| Compound | Space group | Case | Method | Remark | Heat of formation [eV/atom] | experimental value |
|---|---|---|---|---|---|---|
| CrCoAs | P4/nmm | - | GGA-PBE | doubtful: it includes the strain energy of another functional's geometry | 0.0 | - |
| Co2OS | R-3m | in the ferromagnetic phase | GGA-PBEsol | - | -0.3 | - |
| ordered TiS1.25Se0.75 | P3m1 | 30% unlike-species pairs, P3m1 ordering | PET-MAD-S 1.6 (machine-learned potential) | doubtful: it includes the strain energy of another functional's geometry | -1.3 | - |
| ordered Ga0.5Al0.5N | I41/amd | - | MACE-MPA-0 (machine-learned potential) | - | -0.6 | - |
| ordered Al0.75Ga0.25N | P3m1 | - | PET-MAD-S 1.6 (machine-learned potential) | - | -1.4 | - |
| ZrSi3O8 | P-4m2 | - | GGA-PBEsol | - | -2.9 | - |
| Sc2InAlO6 | R3 | - | GGA-PBE | - | -2.9 | - |
| ScSbO4 | I-4 | - | r²SCAN | - | -2.2 | - |
| ordered Na0.5Li0.5VSe2 | P2/m | - | MACE-MPA-0 (machine-learned potential) | - | -0.9 | - |
| PtNiGeSi | P4mm | - | GGA-PBEsol | - | -0.4 | - |
| InBPSb | P3m1 | - | PET-OMat-S (machine-learned potential) | - | 0.1 | - |
| CoPtPd2Si4 | Pm | - | GGA-PBE | doubtful: it includes the strain energy of another functional's geometry | -0.6 | - |
| Cd3Mg3SSe5 | P3m1 | - | GGA-PBE | - | -1.0 | - |
| MoGeSi | Fdd2 | - | BLYP | doubtful: it includes the strain energy of another functional's geometry | 0.2 | - |
| ordered Ba0.5Sr0.5ZrO3 | I-42m | - | WC | doubtful: it includes the strain energy of another functional's geometry | -3.5 | - |
| cubic strontium titanium oxide | - | - | GGA-PBEsol | - | -3.2 | formation enthalpy -1671 kJ/mol (298 K, Kubaschewski's thermochemical tables) |
| SbScSe2Te | R3m | - | PBE+D3(BJ) | - | -0.8 | - |
| Mn7OsRu8Sn8 | I4/mmm | - | GGA-PBE | - | 0.1 | - |
| CsInCl2 | Cmcm | - | GGA-PBE | - | -1.4 | - |
| ZrVSi2 | Cmmm | - | GGA-PBE | - | -0.4 | - |
| InGa2Al3As6 | Cm | - | GGA-PBE | doubtful: it includes the strain energy of another functional's geometry | -0.4 | - |
| Sc2GeHfO7 | Cm | - | MACE-MPA-0 (machine-learned potential) | - | -3.2 | - |
| Ga4PN3 | P-43m | - | GGA-PBEsol | - | -0.4 | - |
| ordered AlSe0.75S0.25 | P3m1 | - | r2SCAN+D3(BJ) | doubtful: it includes the strain energy of another functional's geometry | -0.9 | - |